## Hf3Zr3Ti2O16 [C2, #5], ε_biax = +0.5% in the (010) plane
DFT-PBE results
longest Ti bond length in the first coordination shell: 1.916 angstrom
lattice strain perpendicular to the (010) planes: -0.358 %

## TiSn [P63mc, #186]
DFT-PBEsol results
density ρ: 5.927 g/cm^3
mean NN distance: 2.699 angstrom
unit-cell parameter a: 4.468 angstrom
c-axis length: 10.80 angstrom
mean bond length between the Ti site and its 4 nearest neighbours: 2.777 angstrom

## NaBaHfBiO6 [I-4m2, #119]
DFT (r2SCAN) results
volume per atom: 14.2 Å^3/atom

## MgO [Fm-3m]
DFT-PBE results
G_H: 116.9 GPa
Young's modulus E in the Hill approximation: 279.3 GPa
elastic stiffness constant C11: 274.9 GPa
elastic stiffness constant C12: 91.46 GPa
elastic stiffness constant C44: 137.5 GPa
experiment: shear modulus 130.3 GPa (cubic), Young's modulus 310 GPa (ceramic, typical value), C11 297.8 GPa (single crystal, 300 K), C12 95 GPa (periclase, single crystal), C44 155 GPa (rocksalt (cubic periclase), single crystal, 300 K, Brillouin light scattering)

## GeHf5N8 [R-3m, #166]
PET-MAD-S 1.6 (machine-learned potential) results
formation energy: -1.53 eV/atom

## B1 lead monosulfide
PET-OMat-S (machine-learned potential) results
aggregate compressional wave velocity V_P: 3.385 km s⁻¹
aggregate shear-wave velocity V_S: 1.896 km s⁻¹
Debye temperature (elastic): 209.3 K
experiment: longitudinal speed of sound 3460 m/s (NaCl type), transverse speed of sound 1900 m/s (300 K, ultrasonic pulse-echo), Debye temperature 225 K (cubic NaCl, calorimetric, 3-D Debye fit to heat capacity, 50 K to room temperature)

## FeO [Fm-3m], +4.5% uniaxial strain along [111], other dimensions held
DFT-PBE results
DOS within ~0.2 eV of E_F: 0.722 states/eV per atom
average v_F: 2.718 10⁵ m/s
spin polarization near E_F: -98.96 %
largest atomic spin magnetic moment: 3.747 μB
strain energy per atom: 14.40 meV/atom
uniaxial tensile stress (negative in compression): 9.665 GPa
experiment: FeO (Fm-3m): ordered moment 4.03 μB (for Fe, for the composition Fe₀.₉₉O, at 8 K, by neutron diffraction, on a powder)

## spinel cadmium thiochromite, non-spin-polarized
DFT-PBE results
remark: doubtful: it includes the strain energy of another functional's geometry
energy difference ΔE relative to the ferromagnetically initialised solution: 1362 meV per Cr atom

## w-BN [P63mc], +2% uniaxial strain along [0001]
non-SCC DFTB (tight binding) results
volume per atom: 6.5 Å^3/atom
experiment: unstrained BN (F-43m): volume 5.91 Å³/atom (diffraction)

## CdHg3SeTe3 [Pmm2]
MACE-MPA-0 (machine-learned potential) results
minimum optical phonon frequency ω_min at the Γ point (imaginary modes negative): 22.91 cm-1

## nickel (Ni) [Fm-3m, #225], uniaxial [001] strain of +1.6%
DFT-PBEsol results
DOS within ~0.2 eV of E_F: 1.658 states/eV per atom
average v_F: 2.831 10⁵ m/s
spin polarization near E_F: -79.62 %
largest atomic spin magnetic moment: 0.630 μB
strain energy per atom: 1.440 meV/atom
uniaxial tensile stress (negative in compression): 2.968 GPa
experiment: unstrained Ni (Fm-3m): ordered moment 0.62 μB (for Ni, neutron scattering)

## Fe2PCl [P4mm], +2% uniaxial strain along [110], other dimensions held
rev-vdW-DF2 results
total magnetic moment per atom: 1.08 μB/atom

## BaSrHfTiO6 [Pmmm, #47], uniaxial [001] strain of +1.5%
MACE-MPA-0 (machine-learned potential) results
volume per atom: 13.7 Å^3/atom

## Ga3PAs2 [P3m1, #156]
DFT-PBEsol results
reciprocal of the direction-averaged inverse hole effective mass: 0.079 mₑ

## SnWO5 [Pmc21], -1% uniaxial strain along [001]
MACE-MPA-0 (machine-learned potential) results
volume per atom: 17.1 Å^3/atom

## hafnium germanate (HfGeO4) [P-4m2, #115], at 8 GPa
DFT-PBE results
volume per atom: 10.4 Å^3/atom
experiment: HfGeO4 (I41/a) at ambient pressure: volume 10.34 Å³/atom (diffraction)

## Li6NiB4O10 [P-1, #2]
PBE+U results
total magnetic moment per atom: 0.10 μB/atom

## SnGeO2 [P4/nmm, #129], ε_biax = +1.6% in the (001) plane
rev-vdW-DF2 results
calculated direct gap E_g,dir: 1.892 eV

## Bi2ScAlO6 [P4/mmm]
DFT-PBE results
electron effective mass m*: 0.17 mₑ

## HfTaN2 [Amm2], +3% uniaxial strain along [001]
DFT (r2SCAN) results
DOS within ~0.4 eV of E_F: 0.304 states/eV per atom
strain energy per atom: 15.12 meV/atom
uniaxial tensile stress (negative in compression): 14.46 GPa

## CdZnF4 [I41/a]
DFT-PBE results
remark: doubtful
reciprocal of the direction-averaged inverse hole effective mass: 3.175 mₑ

## YNi2Si2 [I4/mmm, #139], uniaxial [100] strain of +1.6%
DFT-PBEsol results
DOS within ~0.2 eV of E_F: 0.596 states/eV per atom
strain energy per atom: 2.204 meV/atom
uniaxial tensile stress (negative in compression): 3.226 GPa

## Mg3CdSe4 [P-43m, #215]
DFT-PBE results
calculated energy band gap: 1.93 eV

## CaSnTi2O6 [Amm2, #38]
DFT-PBE results
formation energy: -2.75 eV/atom